In experiments on InN (F-43m), the highest zone-centre phonon is 457 cm⁻¹ (film, Raman scattering). Within GGA-PBEsol, wurtzite InN (space group P63mc, No. 186) (remark: without LO-TO splitting) is found to have a top optical phonon of 562 cm⁻¹.
Within GGA-PBEsol, AlAs2Ga (space group P3m1, No. 156) (remark: without LO-TO splitting) is found to have a top optical phonon of 354 cm⁻¹.
Si5Sn (space group I-4m2, No. 119) was studied in GFN1-xTB (tight binding) (remark: without LO-TO splitting), where its top optical phonon equals 454 cm⁻¹.
Within PBE+D3(BJ), Ba3Ge2 (space group P43212, No. 96) (remark: without LO-TO splitting) is found to have a top optical phonon of 178 cm⁻¹.
An isolated sheet of ClNZr (-1.2% biaxial strain in its plane) was studied in CHGNet 0.3.0 (machine-learned potential) (remark: without LO-TO splitting), where its top optical phonon equals 462 cm⁻¹.
Bi3N8V3 (space group Pm, No. 6) was studied in GGA-PBE (remark: without LO-TO splitting), where its top optical phonon equals 912 cm⁻¹.
Within GGA-PBEsol, PtCu (space group P4/mmm) (at 9 GPa) (remark: without LO-TO splitting) is found to have a top optical phonon of 261 cm⁻¹.
C2SiSn (space group P3m1, No. 156) was studied in LDA (remark: without LO-TO splitting), where its top optical phonon equals 800 cm⁻¹.